[DFT-r2SCAN] AlGa5N6 [R3]: directionally averaged hole effective mass (harmonic mean) = 0.498 m_0, GH = 115.6 GPa, VRH Young's modulus = 290.7 GPa, elastic stiffness c11 = 369.1 GPa, elastic stiffness c12 = 134.6 GPa
[DFT-PBEsol] HfO2 [Pmn21] (remark: without LO-TO splitting): highest Γ-point phonon frequency = 681 cm^-1; vs measured: HfO2 (monoclinic, P21/c): highest zone-centre phonon = 774 cm⁻¹ (highest Raman-active mode, Raman spectroscopy)
[DFT-PBEsol] Sr2Ir2AlSi [P4mm], -3% biaxial strain in the (001) plane: density of states within about 0.2 eV of the Fermi energy = 0.635 states/eV per atom, energy relative to the unstrained structure = 24.59 meV/atom, average in-plane stress (tensile positive) = -5.462 GPa
[DFT-PBEsol] ordered Cs0.5K0.5LiTe [P-3m1]: compression modulus = 19 GPa
[DFT (LDA)] TiSi2-type TiGe2: density of states within about 0.2 eV of the Fermi energy = 0.349 states/eV per atom
[DFT-HSE06] ordered Hf0.5Zr2.5Rh2Cu [I4mm], ε_biax = +4.5% in the (110) plane: calculated band-gap energy = 0.00 eV
[HSE06+BSE] SrHg3F8 [Pm-3m]: Eb (lowest direct exciton) = 0.866 eV, refractive index at 589 nm including excitonic effects = 1.821
[DFT (LDA)] C15 RbBi2, at the lattice parameters of CsBi2 (remark: doubtful): density of states within about 0.2 eV of the Fermi energy = 0.698 states/eV per atom
[DFT-PBEsol] CaFeC [P4/nmm]: density of states within about 0.4 eV of the Fermi energy = 0.663 states/eV per atom
[DFT-HSE06] cinnabar CdTe, ε_biax = -1.2% in the (10-10) plane: calculated Eg^dir = 1.002 eV; vs measured: unstrained CdTe (cubic, F-43m): band gap = 1.45 eV
[DFT-HSE06] LaFeF6 [Fm-3m], ε_biax = -0.8% in the (110) plane: largest atomic spin magnetic moment = 4.283 μB, energy relative to the unstrained structure = 0.969 meV/atom, average in-plane stress (tensile positive) = -1.010 GPa
[PET-OMat-S (machine-learned potential)] ordered Hg0.5Zn0.5S0.75Se0.25 [P3m1] (remark: without LO-TO splitting): highest Γ-point phonon frequency = 313 cm^-1
[vdW-DF-cx+U] Ba2CeRuO6 [Fm-3m]: total magnetic moment per atom = 0.20 Bohr magnetons per atom
[TPSS] Mo2Cu [I4/mmm]: E_f = 0.30 eV/atom
[DFT-r2SCAN] Cu2CdSiSSe3 [Cm]: E_f = -0.52 eV/atom
[DFT-r2SCAN] CdSiP2 [I-42d], -0.5% biaxial strain in the (001) plane: energy relative to the unstrained structure = 0.389 meV/atom, average in-plane stress (tensile positive) = -0.535 GPa
[DFT-PBEsol] ordered CuInSe1.5S0.5 [C2], pressure: 4 GPa (remark: without LO-TO splitting): highest Γ-point phonon frequency = 329 cm^-1
[DFT (LDA)] TiLi2 [P6/mmm], at the lattice parameters of TiAg2: density of states within about 0.2 eV of the Fermi energy = 0.943 states/eV per atom, mean magnitude of the group velocity on the Fermi surface = 2.876 10⁵ m/s
[MACE-MPA-0 (machine-learned potential)] ordered SrCaMgAs0.5P1.5 [Cm], applied [001]–[010] shear of +2.25% (remark: without LO-TO splitting): highest Γ-point phonon frequency = 311 cm^-1
[DFT-HSE06] Cu3Ti [Fm-3m]: V/N = 12.9 Å3/atom
[DFT-HSE06] MnGaGe [P4/nmm], -1.6% uniaxial strain along [100]: calculated band-gap energy = 0.00 eV
[PET-OMAD-S+D3(BJ) (machine-learned potential)] Al4As3Sb [Pmm2]: E_f = -0.26 eV/atom
[PET-OMat-S (machine-learned potential)] Ti3InN [Pm-3m] (remark: without LO-TO splitting): highest Γ-point phonon frequency = 564 cm^-1
[WC] Rh3Pt [I4/mmm]: V/N = 14.0 Å3/atom
[rVV10] β-PbO: lattice parameter a = 5.917 Å, cell parameter along the b axis = 5.565 Å, length of lattice vector c = 4.851 Å, D_calc = 9.280 g cm⁻³, average nearest-neighbor distance = 2.284 Å, average distance between O and its 4 nearest neighbours = 2.409 Å; vs measured: a = 5.489, b = 5.891, c = 4.775 Å (diffraction, on the paper's own axes), density = 9.64 g/cm³ (yellow, orthorhombic (massicot), 303 K, X-ray)
[DFT-HSE06] Pb4Se2STe [Cm], +1% uniaxial strain along [001]: calculated Eg^dir = 0.947 eV
[DFT-r2SCAN] ordered Cd0.125Hg0.125Zn0.75Se [P3m1]: E_f = -0.74 eV/atom
[DFT-HSE06] SiGe7 [P-4m2] (remark: without LO-TO splitting): highest Γ-point phonon frequency = 404 cm^-1
[SG4] CrCo2 [P63/mmc] (remark: without LO-TO splitting): highest Γ-point phonon frequency = 344 cm^-1
[DFT-PBEsol] InAl2As2Sb [Pm]: calculated Eg^dir = 0.189 eV
[DFT-HSE06] CaPr2S3 [P-3m1], at the lattice parameters of CaLu2S3: density of states within about 0.2 eV of the Fermi energy = 0.273 states/eV per atom, DOS spin polarization near EF = 11.19 %, largest atomic spin magnetic moment = 1.953 μB
[DFT-HSE06] SrGa5 [P6/mmm]: calculated band-gap energy = 0.00 eV